First-principles data

Calculations on tetragonal LaLuAl2O6 (P4/mmm) with PBE yield a cell length a of 5.304 Å, a lattice constant c of 3.733 Å, a crystal density of 7.336 g/cm³ and an average nearest-neighbour interatomic distance of 2.023 Å.
Calculations on a sheet of TlI (isotropic in-plane strain of +1.5%) with r²SCAN+rVV10 yield an EA of 2.34 eV.
Calculations on tetragonal Mn3Co3Ni4 (P4mm) with PBE yield a magnetization M of 1.15 μB per atom.
With PBE, we obtain for orthorhombic TaVO5 (Pmc21) a theoretical band gap Eg of 1.55 eV.
With PBE, we obtain for CoF2 (P42/mnm) (-4.5% biaxial strain in the (001) plane, other dimensions held) (remark: doubtful: the run may have ended in a false, metastable or unconverged electronic or spin state) a maximum spin magnetic moment on a single atom of 2.515 μ_B. In the lab, unstrained CoF2 (rutile, P42/mnm) shows an ordered moment of 2.57 μB (powder, for Co, neutron diffraction).
Calculations on rhombohedral ordered ZnSe0.5Te0.5 (R3m) with PBEsol (remark: without LO-TO splitting) yield a highest phonon wavenumber at q = 0 (without LO–TO splitting) of 212 cm-1.
Calculations on trigonal LiTi3Se6 (P-3m1) with PBE+D3(BJ) yield a volume per atom of 19.4 Å^3/atom.
With LDA, we obtain for tetragonal Cs2Na2PBr (P4mm) a VRH shear modulus G of 8.34 GPa, a polycrystalline Young's modulus (Hill) of 22.04 GPa, an elastic constant C11 of 41.09 GPa, an elastic constant C12 of 5.22 GPa and an elastic constant C13 of 15.70 GPa.
With PBEsol, we obtain for orthorhombic In2GaAs3 (Imm2) a lowest zone-center optical phonon frequency (negative if imaginary) of 50.23 cm-1.
Calculations on 2H-SiC (P63mc) with revPBE yield a volume per atom of 10.6 Å^3/atom. In experiments on it, the volume is 10.34 Å³/atom (diffraction).
With LAK, we obtain for orthorhombic WTaIrPt (Pmm2) (under 4 GPa) a D(E) averaged from about 0.2 eV below to about 0.2 eV above EF of 0.607 states/eV per atom and a ⟨vF⟩ of 4.409 10⁵ m/s.
Calculations on GaP (P63/mmc) with rVV10 yield a volume per atom of 25.4 Å^3/atom. In the lab, GaP (F-43m) shows a volume of 20.24 Å³/atom (diffraction).
With LDA, we obtain for monoclinic WIr3O8 (P2/m) a D(E) averaged from about 0.4 eV below to about 0.4 eV above EF of 0.483 states/eV per atom.
With PBEsol, we obtain for trigonal LaYO3 (P3m1) ((0001)-plane biaxial strain: +2.4%) a strain energy per atom of 12.79 meV atom⁻¹ and an average of the two in-plane principal stresses (tension taken as positive) of 5.660 GPa.
With MACE-MPA-0+D3(BJ) (machine-learned potential), we obtain for cubic Cs2PbSnBr6 (Fm-3m) (+0.8% axial strain in the [001] direction) a volume per atom of 40.9 Å^3/atom.
With PBE+D3(BJ), we obtain for trigonal WMoS2Se2 (P3m1) a volume per atom of 18.5 Å^3/atom.
Calculations on ilmenite AgSbO3 (R-3) with PBEsol yield a volume per atom of 13.6 Å^3/atom. As measured, AgSbO3 (Fd-3m) has a volume of 13.44 Å³/atom (298 K, diffraction).
Calculations on HfZrTiN3 (Imm2) (+0.8% uniaxial strain along [100]) with PET-OMAD-S (machine-learned potential) yield a volume per atom of 10.9 Å^3/atom.
Calculations on orthorhombic Mg3HgSTe3 (Pmm2) (-0.5% axial strain in the [100] direction) with PBEsol yield a volume per atom of 30.8 Å^3/atom.
Calculations on Fe2Si (P63/mmc) with revTPSS yield a magnetization M of 1.13 μB per atom.
With PBEsol, we obtain for tetragonal SrRu2GeO6 (P4/mmm) (under 2 GPa) a theoretical band gap Eg of 0.00 eV.
With PBEsol, we obtain for hexagonal PbGe3 (P-6m2) (keeping the SnGe3 lattice) an average nearest-neighbour interatomic distance of 2.473 Å and a ⟨dNN⟩ (Pb site, 4-fold coordination) of 2.688 Å.
Calculations on InGa3Sb4 (R3m) with PBE (remark: doubtful) yield an elastic constant C44 of 22.05 GPa, a Poisson's ratio (Voigt–Reuss–Hill average) of 0.275, an empirical Vickers hardness estimate of 3.341 GPa, a speed of sound (longitudinal, polycrystalline) of 3.659 km s⁻¹, a vt (polycrystal) of 2.039 km s⁻¹ and a ΘD (elastic) of 213.7 K.
With PBE+U, we obtain for rhombohedral BiFeO3 (R3m) a maximum spin magnetic moment on a single atom of 4.252 μ_B. In experiments on BiFeO3 (perovskite, R3c), the ordered moment is 3.7 μB (for Fe, neutron diffraction).
Calculations on a sheet of GeTe with PBE yield an ionization energy of 4.26 eV.
With r2SCAN, we obtain for ZrCuSi2 (P4/nmm) (-3% biaxial strain in the (001) plane) a lowest zone-center optical phonon frequency (negative if imaginary) of 142.0 cm-1.
With PBE, we obtain for WZ GaAs (under biaxial strain of +3% in the (0001) plane, other dimensions fixed) an average nearest-neighbour interatomic distance of 2.521 Å, a min. Ga–1NN distance of 2.521 Å and a longest Ga–X distance (X = first-shell neighbor) of 2.544 Å.
With PBE, we obtain for tetragonal YSiGeNbS8 (I-4m2) ((001)-plane biaxial strain: -2%) a volume per atom of 21.7 Å^3/atom.
With HSE06@PBE, we obtain for beta-Si3N4 ([1-100] axis strained by +3.6%, remaining dimensions unchanged) a theoretical lowest direct bandgap of 5.798 eV. Measurements on unstrained Si3N4 (γ, spinel, Fd-3m) find a band gap of 5.05 eV.
Calculations on tetragonal Li6O2ClI (P4/mmm) with PBE yield a crystal density of 2.997 g/cm³, an average nearest-neighbour interatomic distance of 2.150 Å, a cell length a of 4.023 Å, a lattice constant c of 8.079 Å and a ⟨dNN⟩ (Li site, 2-fold coordination) of 2.014 Å.
With PBE, we obtain for Pb2BiNbO6 (Amm2) (-3% biaxial strain in the (010) plane) a mh* (harmonic average over directions) of 0.801 m_0, a strain energy per atom of 7.752 meV atom⁻¹ and an average of the two in-plane principal stresses (tension taken as positive) of -2.343 GPa.
With PBE, we obtain for trigonal ordered CdS0.5Se0.5 (P3m1) (+1% axial strain in the [0001] direction) (remark: without LO-TO splitting) a highest phonon wavenumber at q = 0 (without LO–TO splitting) of 245 cm-1.